Simulation summary

| crystal | space group | system | functional | remark | result | lab value |
|---|---|---|---|---|---|---|
| Ga2PAs | Pm | +1.2% biaxial strain in the (010) plane | SevenNet-l3i5 (machine-learned potential) | - | volume 22.5 Å³/atom | - |
| bcc In | - | -2% uniaxial deformation along [111] | revPBE+SOC | - | computed band gap 0.00 eV | unstrained In (I4/mmm): band gap = 0 eV (a metal, no gap) |
| CaNi2Ge2 | I4/mmm | - | DFT-PBE | - | computed band gap 0.00 eV | - |
| tetragonal HfNbO₄ (hafnium niobium oxide) | P-4m2, no. 115 | +1.5% uniaxial deformation along [100] | DFT-PBEsol | - | volume 10.6 Å³/atom | - |
| MgZnO2 | Pmc21 | +1.6% uniaxial strain along [100] | DFT-PBEsol | - | longest distance from O to its first shell of neighbours 1.990 Å; mean transverse strain -0.610 % | - |
| SnGeSb4Se4Te4 | - | sheet | DFT-PBEsol | doubtful | ionization energy 4.86 eV | - |
| cubic BN | - | biaxially strained by +2% in the (001) plane, cell otherwise fixed | DFT (LDA) | - | mean electronic relative permittivity 4.588; long-wavelength refractive index (mean over directions) 2.142; birefringence (extraordinary less ordinary index) -0.021 | unstrained BN (cubic, F-43m): refractive index = 2.12; unstrained BN (hexagonal layered (hBN), P63/mmc): size of the birefringence = 0.9 (single crystal, at 250 nm, optically negative, imaging spectroscopic ellipsometry); unstrained BN (zincblende, F-43m): electronic permittivity = 4.5 |
| cubic Lu-Zr-Pt compound LuZrPt₄ | F-43m, no. 216 | - | PET-OMat-S (machine-learned potential) | without LO-TO splitting | top optical phonon 249 cm-1 | - |
| monoclinic Mo₃S₄Se₄W | Pm, no. 6 | biaxially strained by +2% in the (001) plane, cell otherwise fixed | rev-vdW-DF2 | - | mean electron mass 0.65 m_e | - |
| beta-NiZn | Pm-3m, no. 221 | -1.2% uniaxial deformation along [001] | DFT-PBE | - | volume 12.0 Å³/atom | unstrained NiZn (Pm-3m): volume = 12.30 Å³/atom (diffraction) |
| trigonal HfZrNbN₃ (hafnium zirconium niobium nitride) | P3m1, no. 156 | biaxially strained by +1.5% in the (0001) plane, cell otherwise fixed | DFT-PBE | - | density of states within about 0.2 eV of the Fermi level 0.374 states/eV per atom; mean in-plane stress, positive in tension 8.527 GPa | - |
| monoclinic CsCuH₂O₂ | C2, no. 5 | - | DFT-r2SCAN | - | mean electron mass 0.69 m_e | - |
| trigonal Nb₃S₄Se₄V | P-3m1, no. 164 | biaxially strained by -1% in the (0001) plane | PBE+D3(BJ) | - | net moment 0.05 μB/atom | - |
| trigonal Rh-Cu-Al compound RhCuAl₃ | P-3m1, no. 164 | - | SevenNet-l3i5 (machine-learned potential) | - | bulk modulus 128 GPa | - |
| rhombohedral CSi₇ | R3, no. 146 | biaxially strained by +1.6% in the (0001) plane | DFT-PBEsol | - | lattice constant a 8.891 Å; lattice constant c 5.580 Å; density 2.720 g/cm³; mean distance to the nearest neighbour 2.095 Å; shortest distance from C to its first shell of neighbours 1.907 Å; longest distance from C to its first shell of neighbours 2.002 Å | - |
| tetragonal LaIr₂Si₂ (lanthanum iridium silicide) | P4/nmm, no. 129 | - | DFT-PBEsol | - | volume 17.3 Å³/atom | LaIr2Si2 (I4/mmm): volume = 17.18 Å³/atom (diffraction) |